With DFT-PBEsol, we obtain for monoclinic Cd₂AgCu₃Si₂O₄Te₄ (C2, monoclinic) a directionally averaged hole effective mass (harmonic mean) of 0.600 m0.
With HSE06+D3, we obtain for hexagonal BiCl₅ (P6₃/mmc, hexagonal) a calculated min. direct gap of 1.787 eV.
With DFT-PBEsol, we obtain for Au2ZnSiSe4 (Pmn21) (-1% uniaxial strain along [001]) (remark: doubtful) a directionally averaged hole effective mass (harmonic mean) of 0.592 m0.
Calculations on AgAlO2 (I-42d) with DFT-PBEsol yield an average volume per atom of 13 Å³/atom. In experiments on AgAlO2 (P63/mmc), the volume is 11.09 Å³/atom (diffraction).
Calculations on trigonal Zr₃VSe₅Te₃ (P3m1, trigonal) with rVV10 yield a D(E) averaged from about 0.4 eV below to about 0.4 eV above E_F of 0.436 states/eV per atom, a spin polarisation in the vicinity of the Fermi level of 42.25 % and a maximum spin magnetic moment on a single atom of 1.472 Bohr magnetons.
With MACE-MPA-0 (machine-learned potential), we obtain for rhombohedral In₄SeS₂ (R-3m, rhombohedral) (remark: doubtful: it includes the strain energy of another functional's geometry) a formation energy from the elements of -0.4 eV per atom.
With DFT-r2SCAN, we obtain for tetragonal CoRu₂MgC (P4/mmm, tetragonal) an elastic modulus C33 of 403.2 GPa, an elastic modulus C44 of 114.3 GPa, a VRH Poisson's ratio of 0.259, a longitudinal wave velocity of the polycrystalline aggregate of 7.096 km s⁻¹, a shear sound speed (polycrystalline) of 4.046 km s⁻¹ and a Debye temperature derived from elastic moduli of 581.9 K.
With DFT (LDA), we obtain for PbIBr2 (C2/m) (remark: doubtful) a directionally averaged hole effective mass (harmonic mean) of 3.238 m0.